| Crystal | Space group | System | Theory | Remark | Result | experimental value |
|---|---|---|---|---|---|---|
| GeSiO4 | C2 | +2.4% biaxial strain in the (001) plane | PBEsol | - | lattice constant a 5.105 Å; lattice constant b 9.127 Å; lattice constant c 8.408 Å; density 2.793 g/cm³; mean distance to the nearest neighbour 1.650 Å; shortest distance from Ge to its first shell of neighbours 1.726 Å | - |
| CsTaSe3 | P63mc | - | r2SCAN | - | lattice constant a 7.687 Å; lattice constant c 6.182 Å; density 5.782 g/cm³; mean distance to the nearest neighbour 2.728 Å | - |
| SC16 GaAs | - | -3% biaxial strain in the (111) plane | LDA | - | lattice constant a 6.801 Å; density 6.118 g/cm³; mean distance to the nearest neighbour 2.406 Å; shortest distance from As to its first shell of neighbours 2.402 Å; longest distance from As to its first shell of neighbours 2.468 Å; strain normal to the (111) plane 2.034 % | unstrained GaAs (F-43m): density 5.32 g/cm³ (semi-insulating) |
| V2CN | P4/mmm | - | PBE | - | lattice constant a 2.925 Å; lattice constant c 4.140 Å; density 5.996 g/cm³; mean distance to the nearest neighbour 2.068 Å | - |
| Ga2AlAs3 | Imm2 | +1% uniaxial strain along [010] | PBEsol | - | lattice constant a 4.027 Å; lattice constant b 12.19 Å; lattice constant c 5.654 Å; density 4.682 g/cm³; mean distance to the nearest neighbour 2.464 Å; shortest distance from As to its first shell of neighbours 2.459 Å | - |
| Ti3CN2 | Immm | -1.6% biaxial strain in the (001) plane | PBE | - | lattice constant a 2.974 Å; lattice constant b 4.201 Å; lattice constant c 9.173 Å; density 5.320 g/cm³; mean distance to the nearest neighbour 2.101 Å; shortest distance from Ti to its first shell of neighbours 2.101 Å | - |
| PdPtTe2 | P-3m1 | - | PBE | - | lattice constant a 4.231 Å; lattice constant c 5.730 Å; density 10.41 g/cm³; mean distance to the nearest neighbour 2.819 Å | - |
| TiVCo2Si2 | Pmc21 | - | PBE | - | lattice constant a 3.630 Å; lattice constant b 6.871 Å; lattice constant c 6.023 Å; density 6.032 g/cm³; mean distance to the nearest neighbour 2.359 Å; shortest distance from Co to its first shell of neighbours 2.241 Å | - |
| TaWCo6 | P-6m2 | -1% uniaxial strain along [0001] | PBEsol | - | lattice constant a 5.081 Å; lattice constant c 4.025 Å; density 13.25 g/cm³; mean distance to the nearest neighbour 2.453 Å; shortest distance from W to its first shell of neighbours 2.520 Å; longest distance from W to its first shell of neighbours 2.542 Å | - |
| MoNbCN | R3m | at 9 GPa | PBE | - | lattice constant a 3.110 Å; lattice constant c 15.13 Å; density 8.447 g/cm³; mean distance to the nearest neighbour 2.130 Å; shortest distance from Nb to its first shell of neighbours 2.175 Å; longest distance from Nb to its first shell of neighbours 2.196 Å | - |
| LiGaO2 | Pna21 | - | PBE | - | lattice constant a 5.459 Å; lattice constant b 6.429 Å; lattice constant c 5.080 Å; density 4.048 g/cm³; mean distance to the nearest neighbour 1.899 Å | a = 5.406, b = 6.38, c = 5.013 Å (beta, orthorhombic, Pna2_1 setting, X-ray powder diffraction, on the paper's own axes), density 4.19 g/cm³ (orthorhombic, class 2mm) |
| Sn3Si3C4Ge2 | P3m1 | - | rev-vdW-DF2 | - | lattice constant a 3.354 Å; lattice constant c 20.66 Å; density 5.227 g/cm³; mean distance to the nearest neighbour 2.116 Å | - |
| HgMnTe2 | P-4m2 | - | PBE | - | lattice constant a 4.570 Å; lattice constant c 6.415 Å; density 6.330 g/cm³; mean distance to the nearest neighbour 2.753 Å; shortest distance from Te to its first shell of neighbours 2.712 Å; longest distance from Te to its first shell of neighbours 2.876 Å | - |
| Y2Sc3N5 | C2/m | -0.8% uniaxial strain along [100] | PBEsol | - | lattice constant a 10.79 Å; lattice constant b 3.277 Å; lattice constant c 8.024 Å; density 5.129 g/cm³; mean distance to the nearest neighbour 2.265 Å; shortest distance from N to its first shell of neighbours 2.241 Å | - |
| W6ZnSiSe6 | P-6 | - | PBE | - | lattice constant a 8.297 Å; lattice constant c 4.601 Å; density 10.11 g/cm³; mean distance to the nearest neighbour 2.677 Å; shortest distance from Zn to its first shell of neighbours 3.043 Å; longest distance from Zn to its first shell of neighbours 3.446 Å | - |
| TiNbMoSi6 | P2 | - | r2SCAN | - | lattice constant a 4.709 Å; lattice constant b 6.504 Å; lattice constant c 4.718 Å; density 5.364 g/cm³; mean distance to the nearest neighbour 2.534 Å; β of the conventional cell 119.7 ° | - |
| Cd5HgSe3Te3 | Cm | +1% uniaxial strain along [100] | PBEsol | - | lattice constant a 7.794 Å; lattice constant b 13.29 Å; lattice constant c 7.733 Å; density 6.098 g/cm³; mean distance to the nearest neighbour 2.683 Å; shortest distance from Te to its first shell of neighbours 2.776 Å | - |
| Ta3NbC4 | Fmmm | - | PBEsol | - | lattice constant a 6.274 Å; lattice constant b 6.279 Å; lattice constant c 8.900 Å; density 12.95 g/cm³; mean distance to the nearest neighbour 2.216 Å | - |
| Sr3Zr3In2N2 | P-4m2 | - | PBEsol | - | lattice constant a 4.782 Å; lattice constant c 9.572 Å; density 6.026 g/cm³; mean distance to the nearest neighbour 2.523 Å | - |
| LaCuOS | P4/nmm | -1% biaxial strain in the (001) plane | PBEsol | - | lattice constant a 3.897 Å; lattice constant c 8.473 Å; density 6.467 g/cm³; mean distance to the nearest neighbour 2.354 Å; shortest distance from S to its first shell of neighbours 2.376 Å; longest distance from S to its first shell of neighbours 2.376 Å | unstrained LaCuOS (P4/nmm): a = 3.994, c = 8.521 Å; unstrained LaCuOS (P4/nmm): density 6.14 g/cm³ (measured density) |
| magnetite (Fe3O4) | Fd-3m | +2.4% uniaxial strain along [111] | PBE | not the ground state | lattice constant a 8.547 Å; density 4.929 g/cm³; mean distance to the nearest neighbour 1.983 Å; shortest distance from Fe to its first shell of neighbours 1.940 Å; longest distance from Fe to its first shell of neighbours 2.086 Å; mean transverse strain -0.695 % | unstrained Fe3O4 (cubic, Fd-3m): density 5180 kg/m³ (293 K); unstrained Fe3O4 (magnetite, Fd-3m): a = 8.391 Å (natural mineral from schist) |
| Mg3Zn2CdS3Se3 | P31m | - | PBEsol | - | lattice constant a 7.030 Å; lattice constant c 6.556 Å; density 3.841 g/cm³; mean distance to the nearest neighbour 2.410 Å; shortest distance from Se to its first shell of neighbours 2.438 Å; longest distance from Se to its first shell of neighbours 2.622 Å | - |
| InAl3P4 | Pm | at 0.5 GPa | PBEsol | - | lattice constant a 6.444 Å; lattice constant b 3.920 Å; lattice constant c 6.792 Å; density 3.094 g/cm³; mean distance to the nearest neighbour 2.378 Å | - |
| Tl12NFBr8 | P4/m | - | PBE | - | lattice constant a 9.002 Å; lattice constant c 9.297 Å; density 6.887 g/cm³; mean distance to the nearest neighbour 2.939 Å; shortest distance from Br to its first shell of neighbours 3.255 Å; longest distance from Br to its first shell of neighbours 3.485 Å | - |
| stannite-type Cu2ZnGeTe4 | - | - | PBEsol | - | lattice constant a 5.990 Å; lattice constant c 11.86 Å; density 6.054 g/cm³; mean distance to the nearest neighbour 2.556 Å; shortest distance from Te to its first shell of neighbours 2.526 Å; longest distance from Te to its first shell of neighbours 2.646 Å | a = 5.977, c = 11.883 Å (stannite, 300 K), density 6.067 g/cm³ (stannite, 300 K, X-ray) |
| Sc2In2GaN5 | R3m | +1% biaxial strain in the (0001) plane | PBEsol | - | lattice constant a 3.221 Å; lattice constant c 38.53 Å; density 6.611 g/cm³; mean distance to the nearest neighbour 2.243 Å; shortest distance from N to its first shell of neighbours 2.187 Å; longest distance from N to its first shell of neighbours 2.328 Å | - |
| Pr6Fe4Pt13 | Im-3m | - | PBE | - | lattice constant a 9.698 Å | - |
| WMoTe4 | - | sheet | PBEsol | - | lattice constant a 3.494 Å; lattice constant b 6.053 Å; mean distance to the nearest neighbour 2.708 Å; height between the outermost atoms 3.618 Å | - |
| Ca3Ag3PAs2 | P-6 | -1.2% biaxial strain in the (0001) plane | PBEsol | - | lattice constant a 6.952 Å; lattice constant c 4.256 Å; density 5.822 g/cm³; mean distance to the nearest neighbour 2.730 Å; shortest distance from Ca to its first shell of neighbours 2.905 Å; longest distance from Ca to its first shell of neighbours 3.646 Å | - |
| HfSnS2Se2 | P3m1 | - | PBE+D3(BJ) | - | lattice constant a 3.704 Å; lattice constant c 11.87 Å; density 6.113 g/cm³; mean distance to the nearest neighbour 2.609 Å; shortest distance from S to its first shell of neighbours 2.547 Å; longest distance from S to its first shell of neighbours 2.595 Å | - |
| trigonal Te | - | -1.5% biaxial strain in the (0001) plane | PBE+D3(BJ) | - | lattice constant a 4.245 Å; lattice constant c 6.044 Å; density 6.739 g/cm³; mean distance to the nearest neighbour 2.923 Å; shortest distance from Te to its first shell of neighbours 2.923 Å; longest distance from Te to its first shell of neighbours 2.923 Å | unstrained Te (hexagonal-rhombohedral, P3121): density 6.25 g/cm³; unstrained Te (trigonal, P3121): a = 4.46, c = 5.95 Å |
| LaCuNCl | R3m | - | PBE | - | lattice constant a 4.011 Å; lattice constant c 20.19 Å; density 4.460 g/cm³; mean distance to the nearest neighbour 2.053 Å; shortest distance from La to its first shell of neighbours 2.404 Å; longest distance from La to its first shell of neighbours 2.404 Å | - |